When TiRhCu₂ (space group P4/mmm) is calculated with r²SCAN, the density of states within about 0.2 eV of the Fermi level is 0.951 states/eV per atom, the mean Fermi velocity is 2.321 10⁵ m/s, the Drude plasma energy (mean over directions) is 3.596 eV, the Drude plasma energy (in the basal plane) is 3.881 eV, the Drude plasma energy (along c) is 2.946 eV and the resistivity times mean free path, ρλ (mean over directions) is 10.76 10⁻¹⁶ Ω m². When Sn₃GeS₂Se₆ (space group P3m1) (-2.4% uniaxial strain along [1-100]) is calculated with rVV10 (remark: without LO-TO splitting), the highest zone-center phonon frequency is 301 cm-1. In the lab, unstrained AgGaTe2 (I-42d) shows a volume of 29.51 Å³/atom (diffraction). When chalcopyrite AgGaTe₂ (+3% biaxial strain in the (110) plane) is calculated with r²SCAN, the volume is 31.8 Å³/atom. We ran PET-OMAD-S (machine-learned potential) on WMo₂ (space group Fmmm) (on the lattice of NbMo2) (remark: without LO-TO splitting) and found that its highest zone-center phonon frequency is 219 cm-1. In the lab, unstrained Th2N2Se (Ce2O2S type, P-3m1) shows a density of 9.43 g/cm³ (X-ray density, X-ray diffraction). In the lab, unstrained Th2N2Se (P-3m1) shows a = 4.029, c = 7.156 Å (X-ray diffraction). We ran r²SCAN on Th2N2Se (space group P-3m1) (-1% uniaxial strain along [1-100]) and found that its lattice constant a is 4.014 Å, its lattice constant c is 7.210 Å, its density is 9.358 g/cm³, its mean distance to the nearest neighbour is 2.529 Å, its shortest distance from Th to its first shell of neighbours is 2.374 Å and its longest distance from Th to its first shell of neighbours is 2.396 Å. When InAl₄AsPSb₃ (space group Cm) is calculated with revTPSS (remark: doubtful: it includes the strain energy of another functional's geometry), the formation energy is -0.20 eV/atom. We ran GGA-PBEsol on In₂AlP₂Sb (space group P3m1) (on the lattice of In2GaP2Sb) and found that its density of states within about 0.2 eV of the Fermi level is 0.056 states/eV per atom. When Te₃SeO₈ (space group C2) is calculated with GGA-PBEsol (remark: doubtful: the cell and its end members may not have kept one structure), the energy of mixing from TeO2 and SeO2 in the P41212 structure is 2.52 meV/atom.